First-principles data

Q: What does PET-OMat-S (machine-learned potential) give for S4 Ti1 Zr1 in P-4m2 (external pressure of 8 GPa)?
A: The volume is 18.2 Å³ per atom.

Task: estimate the r2SCAN result for N2 Nb1 V1 in P-6 ((0001) biaxial strain, ε = -1.5%).
Answer: density of states within about 0.4 eV of the Fermi level 0.126 states/eV per atom, energy relative to the unstrained cell 11.28 meV/atom and mean in-plane stress, positive in tension -12.52 GPa

Task: estimate the EAM (force field) result for AlW3 in Fm-3m.
Answer: volume 16.6 Å³ per atom

Q: What does PET-MAD-S 1.6 (machine-learned potential) give for Al4 As3 P1 in Cm?
A: The energy of formation is -0.64 eV per atom.

Q: What does MACE-MPA-0 (machine-learned potential) give for Ag1 Co1 in P-6m2?
A: The shear modulus (Hill average) is 47.20 GPa, the Young's modulus (Hill average) is 126.8 GPa, the elastic constant C11 is 240.3 GPa, the elastic constant C12 is 145.4 GPa, the elastic constant C13 is 67.62 GPa and the elastic constant C33 is 197.4 GPa.

Q: What does PBE give for Ba1 Mn1 Se2 in R-3m (external pressure of 6 GPa)?
A: The lattice constant a is 4.145 Å, the lattice constant c is 20.16 Å, the density is 5.816 g/cm³, the mean distance to the nearest neighbour is 2.836 Å and the mean distance from the Mn site to its 6 nearest neighbours is 2.734 Å.

Task: estimate the PBE+rVV10L result for a 2D slab of Mo1 Re1 S4 (ΔL/L0 = +1.6% along the in-plane direction orthogonal to a shortest lattice vector, other dimensions clamped).
Answer: work function 4.53 eV

Q: What does PBEsol give for cubic perovskite BTO (+1% [110] uniaxial strain)?
A: The volume is 12.6 Å³ per atom.
In experiments on unstrained BaTiO3 (Pm-3m), the volume is 12.86 Å³/atom (diffraction).

Q: What does CHGNet 0.3.0 (machine-learned potential) give for Al1 La2 O6 Sc1 in P4/mmm (external pressure of 4 GPa)?
A: The volume is 12.1 Å³ per atom.

Q: What does vdW-DF2 give for Br2 In1 P2 V1 in P-6m2?
A: The density of states within about 0.2 eV of the Fermi level is 0.552 states/eV per atom.

Task: estimate the PBE result for Ca2 Ge3 H2 Zn1 in Pm ((100) biaxial strain, ε = +1.6%).
Answer: density of states within about 0.2 eV of the Fermi level 0.038 states/eV per atom, energy relative to the unstrained cell 3.608 meV/atom and mean in-plane stress, positive in tension 2.167 GPa

Task: estimate the PBEsol result for Fe3 Ge2 Mn3 in R-3m (remark: doubtful).
Answer: net moment 0.64 μB per atom